{"formula": "Mo", "sg": "Im3̄m, cubic", "case": "at p = 15 GPa", "xc": "MACE-MPA-0 (machine-learned potential)", "atomic volume [A^3/atom]": 15.0, "experiment": "Mo (Im-3m) at ambient pressure: volume 15.58 Å³/atom (diffraction)"}
{"formula": "MgHgS2", "sg": "P-4m2", "xc": "revPBE+D3(BJ)", "atomic volume [A^3/atom]": 23.7}